Computed values

1. MgCdZn2Se2S2 (C2), -2.25% biaxial strain in the (001) plane: HISS min. optical phonon freq. at Γ (imag. as negative) 71.07 cm^-1
2. 1T-SnSe2 (P-3m1), +1.5% uniaxial strain along [11-20]: rVV10 min. optical phonon freq. at Γ (imag. as negative) 117.7 cm^-1
3. F3Lu3SSe2 (R32): PBEsol Debye characteristic temperature from elastic data 311.6 K
4. yttrium orthoaluminate (P21/m): TASK electron effective mass m* 0.56 m_e
5. Er3InN (Pm-3m): r2SCAN cell volume per atom 21.8 Å³/atom; vs expt.: volume = 21.25 Å³/atom (diffraction)
6. AgCNO (Cmcm), (100) biaxial strain, ε = -2%: rVV10 min. optical phonon freq. at Γ (imag. as negative) 11.55 cm^-1
7. ZnZr3 (Pmmm): PET-OMat-S (machine-learned potential) cell volume per atom 20.8 Å³/atom
8. Al2NiPt (Cm): PBEsol D(E) averaged from about 0.2 eV below to about 0.2 eV above E_F 0.225 states/eV per atom, average Fermi velocity 6.615 10⁵ m/s, G_VRH 62.95 GPa, E_VRH 168.7 GPa, directionally averaged bare plasma frequency 4.713 eV, mean ρ_0 × λ over crystal directions 17.04 10⁻¹⁶ Ω m²